DFT results

Q: What does r²SCAN give for a sheet of InSbTe2Se (on the lattice of BiSbTe2Se)?
A: The calculated lowest direct bandgap is 1.017 eV.

Task: estimate the LDA+U result for SnMgO2 (I4mm, #107).
Answer: calculated lowest direct bandgap 1.962 eV

Task: estimate the HSE06@PBE result for epsilon-MoO3.
Answer: calculated lowest direct bandgap 4.362 eV
As measured, MoO3 (orthorhombic alpha-MoO3, Pnma) has a smallest direct gap of 3.2 eV (nanostructure, diffuse reflectance spectroscopy).

Task: estimate the GW (G0W0@PBE) result for SnZnSc2O6 (P-6m2, #187) (P = 8 GPa).
Answer: calculated lowest direct bandgap 2.114 eV

Q: What does HSE06 give for BN (Fmm2) (+2.4% uniaxial strain along [100], other dimensions held)?
A: The calculated lowest direct bandgap is 5.826 eV.
Measurements on BN (hexagonal (layered), P63/mmc) find a smallest direct gap of 6.42 eV (film, 300 K, photocurrent excitation spectroscopy).

Task: estimate the HSE06@PBE result for Si8CGe7 (C2, #5) (+1.5% biaxial strain parallel to (001), zero out-of-plane strain).
Answer: calculated lowest direct bandgap 0.996 eV

Task: estimate the HSE06 result for Mg2AsI (R3m, #160).
Answer: calculated lowest direct bandgap 1.520 eV

Q: What does PBE+D3(BJ) give for Ga2SeS (P-6m2, #187) (ε_biax = -0.5% in the (0001) plane)?
A: The calculated lowest direct bandgap is 1.155 eV.

Q: What does HSE06@PBE give for SnO2 (P6222)?
A: The calculated lowest direct bandgap is 3.759 eV.
Experimentally, SnO2 (rutile, P42/mnm) has a band gap of 3.8 eV (powder, UV-vis-NIR diffuse reflectance).

Q: What does SCAN give for Zn3MgO4 (Cm, #8)?
A: The calculated lowest direct bandgap is 1.736 eV.
Experimentally, Zn3MgO4 (alloy, P63mc) has a band gap of 3.83 eV (film, optical absorption).

Task: estimate the PW91 result for La2O3 (P6/mmm, #191) (starting from the P-62m structure).
Answer: calculated lowest direct bandgap 1.897 eV
Experiment gives La2O3 (C-form, Ia-3) an optical gap of 5.6 eV (film, onset of strong absorption, UV absorption edge).

Q: What does LDA give for Ga5AlN6 (Cm, #8)?
A: The calculated lowest direct bandgap is 2.135 eV.

Q: What does PBE0@PBE give for In2AsPO8 (C2, #5)?
A: The calculated lowest direct bandgap is 4.825 eV.

Q: What does PBE0@PBE give for GeSiO4 (P21, #4) (under uniaxial strain of +1.6% in the [001] direction)?
A: The calculated lowest direct bandgap is 6.885 eV.

Task: estimate the GGA-PBE result for Al2YLaO6 (R32, #155) (ε_biax = -1.2% in the (0001) plane).
Answer: calculated lowest direct bandgap 4.622 eV

Task: estimate the HSE06@PBE result for RbO3Cl (P21/m, #11).
Answer: calculated lowest direct bandgap 7.221 eV

Q: What does GGA-PBE give for Zr2LaKO6 (I-42m, #121)?
A: The calculated lowest direct bandgap is 3.512 eV.

Q: What does PBE0 give for Zn2MgO3 (P63mc, #186)?
A: The calculated lowest direct bandgap is 3.701 eV.
When Zn2MgO3 (alloy, P63mc) is measured, the band gap is 3.99 eV (film, optical transmission).

Q: What does HSE06@PBE give for BiSbS3 (C2/m, #12)?
A: The calculated lowest direct bandgap is 1.125 eV.

Q: What does PBE0 give for Na6SbBi (P-6m2, #187) (under uniaxial strain of +1% in the [0001] direction)?
A: The calculated lowest direct bandgap is 1.170 eV.

Q: What does GGA-PBEsol give for Li2SbNbO6 (R3, #146)?
A: The calculated lowest direct bandgap is 3.046 eV.

Task: estimate the GLLB-SC result for BiAlO3 (R3m) (at 2.5 GPa).
Answer: calculated lowest direct bandgap 4.990 eV

Task: estimate the HSE06@PBE result for GeSi5 (Imm2, #44) (P = 6 GPa).
Answer: calculated lowest direct bandgap 1.554 eV

Q: What does r2SCAN0 give for Zn4MgO5 (C2/m, #12)?
A: The calculated lowest direct bandgap is 4.809 eV.
In the lab, Zn0.8Mg0.2O (alloy, Fm-3m) shows a smallest direct gap of 4.73 eV (film, abstract says band gap).

Q: What does HSE06 give for InGaAsSb (P3m1, #156)?
A: The calculated lowest direct bandgap is 0.378 eV.

Q: What does GGA-PBE give for NbTaLi2O6 (P4/m, #83) (P = 6 GPa)?
A: The calculated lowest direct bandgap is 2.209 eV.

Q: What does AM05 give for Ti3ZrO8 (P2, #3) (P = 5 GPa)?
A: The calculated lowest direct bandgap is 2.863 eV.

Q: What does SCAN give for Bi3SbSeTe5 (Cm)?
A: The calculated lowest direct bandgap is 0.179 eV.

Q: What does HSEsol give for AgH2N (P42/ncm)?
A: The calculated lowest direct bandgap is 0.675 eV.

Q: What does PBE0 give for GaInAs2 (Cm, #8) (under uniaxial strain of +2.4% in the [010] direction)?
A: The calculated lowest direct bandgap is 1.292 eV.
When Ga0.5In0.5As (alloy, F-43m) is measured, the band gap is 0.72 eV (polycrystal, 300 K, direct, n = 5e16 to 2.5e18 cm-3, photoconductivity).

Task: estimate the PBE+D3(BJ) result for Cd2PI (R3m, #160) (ε_biax = -0.5% in the (0001) plane) (remark: doubtful: the gap is so narrow that the bands may be crossed or inverted).
Answer: calculated lowest direct bandgap 0.123 eV

Task: estimate the HSEsol result for NbScPb2O6 (Amm2, #38).
Answer: calculated lowest direct bandgap 3.692 eV
Experiment gives NbScPb2O6 (alloy, Pm-3m) a band gap of 3.2 eV (optical absorption edge).